{"compound": "M-type lutetium orthotantalate", "space_group": "C2/c", "system": "biaxially strained by -0.5% in the (010) plane", "method": "GGA-PBE", "cell volume per atom [A^3/atom]": 11.9, "expt.": "unstrained LuTaO4 (P2/c): volume = 11.92 Å³/atom (diffraction)"}
{"compound": "Cd1 Se2 Te2 Zn3", "space_group": "Pm", "method": "GGA-PBEsol", "cell volume per atom [A^3/atom]": 26.4}